compound & space group & system & functional & remark & result & measured \\
\hline
tetragonal Si$_{2}$CGe & P$\bar{4}$m2, No. 115 & -1.5% axial strain along [100] at fixed cross-section & r2SCAN & - & density of states within about 0.2 eV of the Fermi energy 0.054 states/eV per atom; energy difference ΔE with respect to the unstrained lattice 2.796 meV atom⁻¹; uniaxial stress (+ tensile, − compressive) -3.779 GPa & - \\
alpha-VIr & Cmmm & -2.4% uniaxial strain along [010] & SG4 & - & density of states within about 0.2 eV of the Fermi energy 0.690 states/eV per atom; mean Fermi speed 2.837 10⁵ m/s; energy difference ΔE with respect to the unstrained lattice 7.176 meV atom⁻¹; uniaxial stress (+ tensile, − compressive) -7.000 GPa & - \\
tetragonal AgNiP & P4/nmm, No. 129 & - & HSE06 & - & density of states within about 0.2 eV of the Fermi energy 0.539 states/eV per atom & - \\
MgHfRhGa & F-43m & - & revTPSS & - & density of states within about 0.2 eV of the Fermi energy 0.492 states/eV per atom; mean Fermi speed 4.643 10⁵ m/s & - \\
SrYAl4 & F-43m & -1% biaxial strain in the (110) plane & HSE12s+SOC & - & density of states within about 0.2 eV of the Fermi energy 0.475 states/eV per atom; energy difference ΔE with respect to the unstrained lattice 2.184 meV atom⁻¹; direction-averaged in-plane stress σ$_{ip}$ (positive for tension) -1.604 GPa & - \\
cubic VPd$_{3}$Se$_{4}$ & P$\bar{4}$3m, No. 215 & - & PBEsol & - & density of states within about 0.2 eV of the Fermi energy 1.079 states/eV per atom; C$_{11}$ 52.23 GPa; C$_{12}$ 26.13 GPa; C$_{44}$ -8.61 GPa & - \\
B20-type MnGe & - & pressure: 15 GPa & HSE06 & - & density of states within about 0.2 eV of the Fermi energy 0.405 states/eV per atom; spin polarization near E$_{F}$ -58.66 %; largest single-site spin moment (m$_{max}$) 3.394 μ_B & MnGe (B20 cubic, P213) at ambient pressure: ordered moment = 1.83 μB (for Mn, 10 K, neutron powder diffraction) \\
hexagonal Fe$_{3}$Sn & - & (0001) plane strained biaxially by +2.4% & HSE12s & doubtful: the cells may be in different spin or electronic states, so their differences needn't come from the stated change & density of states within about 0.2 eV of the Fermi energy 0.332 states/eV per atom; spin polarization near E$_{F}$ -48.12 %; largest single-site spin moment (m$_{max}$) 3.348 μ_B; energy difference ΔE with respect to the unstrained lattice -19.56 meV atom⁻¹; direction-averaged in-plane stress σ$_{ip}$ (positive for tension) 1.212 GPa & unstrained Fe3Sn (D0_19, P63/mmc): ordered moment = 2.27 μB (for Fe, 77 K) \\
trigonal PtAl$_{3}$ & P$\bar{3}$m1, No. 164 & same cell size and shape as CuAl$_{3}$ & revTPSS & - & density of states within about 0.2 eV of the Fermi energy 0.384 states/eV per atom; mean Fermi speed 7.796 10⁵ m/s & - \\
tetragonal FePt$_{2}$Cu & P4/mmm, No. 123 & - & LDA (VWN) & - & density of states within about 0.2 eV of the Fermi energy 0.678 states/eV per atom; mean Fermi speed 4.830 10⁵ m/s; spin polarization near E$_{F}$ -22.61 %; largest single-site spin moment (m$_{max}$) 2.910 μ_B & - \\
V2Sn & I4/mmm & at 6 GPa & r2SCAN+SOC & - & density of states within about 0.2 eV of the Fermi energy 0.624 states/eV per atom; mean Fermi speed 3.386 10⁵ m/s & - \\
Y4ZnGa3 & P4/mmm & - & HSE06 & - & density of states within about 0.2 eV of the Fermi energy 0.369 states/eV per atom & - \\
rhombohedral Ta$_{2}$V$_{3}$Mn & R$\bar{3}$m, No. 166 & - & r2SCAN+rVV10 & - & density of states within about 0.2 eV of the Fermi energy 0.407 states/eV per atom & - \\
orthorhombic ZrV$_{3}$CN$_{3}$ & Amm2, No. 38 & - & LDA & - & density of states within about 0.2 eV of the Fermi energy 0.465 states/eV per atom & - \\
orthorhombic LaInSb$_{2}$Te$_{6}$ & Imm2, No. 44 & - & r2SCAN & doubtful & density of states within about 0.2 eV of the Fermi energy 0.355 states/eV per atom & - \\
tetragonal Hf$_{2}$TaWC$_{4}$ & I4/mmm, No. 139 & - & HSE06 & - & density of states within about 0.2 eV of the Fermi energy 0.234 states/eV per atom & - \\
La4PAsSb2 & P2/m & +1% uniaxial strain along [001], other dimensions held & r2SCAN+D3(BJ)-ATM+SOC & - & density of states within about 0.2 eV of the Fermi energy 0.082 states/eV per atom & - \\
tetragonal Ti$_{2}$Ta$_{5}$Mo & I4/mmm, No. 139 & - & PBEsol & - & density of states within about 0.2 eV of the Fermi energy 1.516 states/eV per atom; G$_{VRH}$ 55.17 GPa; E$_{Hill}$ 150.9 GPa; C$_{11}$ 258.2 GPa; C$_{12}$ 150.4 GPa; C$_{13}$ 158.5 GPa & - \\
cubic Zr$_{3}$ZnN & Pm$\bar{3}$m, No. 221 & same cell size and shape as Ti$_{3}$ZnN & LDA & - & density of states within about 0.2 eV of the Fermi energy 0.463 states/eV per atom & - \\
tetragonal YSi$_{2}$ & - & +1.5% biaxial (001) strain at constant perpendicular cell length & rev-vdW-DF2 & - & density of states within about 0.2 eV of the Fermi energy 0.410 states/eV per atom; energy difference ΔE with respect to the unstrained lattice 4.859 meV atom⁻¹; direction-averaged in-plane stress σ$_{ip}$ (positive for tension) 2.622 GPa & - \\
orthorhombic HfTi$_{2}$Re & Immm, No. 71 & - & LDA & - & density of states within about 0.2 eV of the Fermi energy 1.070 states/eV per atom; mean Fermi speed 2.808 10⁵ m/s & - \\
orthorhombic Ti$_{2}$Sn & Cmmm, No. 65 & - & r2SCAN & - & density of states within about 0.2 eV of the Fermi energy 0.997 states/eV per atom & - \\
tetragonal Fe$_{6}$AlGe & P4/mmm, No. 123 & - & HSE06 & - & density of states within about 0.2 eV of the Fermi energy 0.377 states/eV per atom; spin polarization near E$_{F}$ -26.04 %; largest single-site spin moment (m$_{max}$) 3.066 μ_B & - \\
MoPt2-type VPt$_{2}$ & - & - & r2SCAN+SOC & - & density of states within about 0.2 eV of the Fermi energy 0.669 states/eV per atom & - \\